We ran WC on VW [Pm-3m] (remark: doubtful: it includes the strain energy of another functional's geometry) and found that its energy relative to the Cmmm structure is -18.24 meV/atom. We ran DFT (LDA) on lunar caustic [R3c] (uniaxial ε_[0001] = +2%, ε⊥ = 0) and found that its computed smallest direct gap is 1.622 eV. We ran DFT-PBE on rock-salt zirconium(III) nitride and found that its elastic constant C44 is 117.0 GPa, its Poisson's ratio (Hill average) is 0.253, its longitudinal speed of sound in a polycrystal is 7.879 km/s, its transverse speed of sound in a polycrystal is 4.528 km/s and its elastic Debye temperature is 651.9 K. In experiments on it, the C44 is 138 GPa (295 K, neutron scattering), the Poisson's ratio is 0.25 and the Debye temperature is 515 K (calorimetric). When In3V3N8 [P-6] is calculated with DFT-r2SCAN, the computed smallest direct gap is 0.995 eV. We ran DFT-HSE06 on MgCuO3 [R-3] and found that its largest spin moment on one atom is 0.743 μB. When ordered Al0.5Ga0.5N [P3m1] (-3% (11-20) biaxial strain) is calculated with BLYP, the volume is 11.1 Å³/atom. We ran optB88-vdW on orthorhombic palladium disulfide and found that its volume is 19.7 Å³/atom. When it is measured, the volume is 18.99 Å³/atom (diffraction). We ran DFT-r2SCAN on rutile-type ruthenia (-1.2% (001) biaxial strain) and found that its density of states within about 0.2 eV of the Fermi level is 0.470 states/eV per atom.